With DFT (PBEsol), we obtain for Pb2FeTaO6 (P4/mmm) (remark: not the ground state) a DOS within ~0.2 eV of E$_{F}$ of 0.312 states/eV per atom, a spin polarization P close to the Fermi level of -46.86 % and a maximum atom-resolved spin moment of 3.255 μ_B. Measurements on Pb2FeTaO6 (alloy, R3m) find an ordered moment of 3.08 μB (for Fe, 10 K, neutron powder diffraction).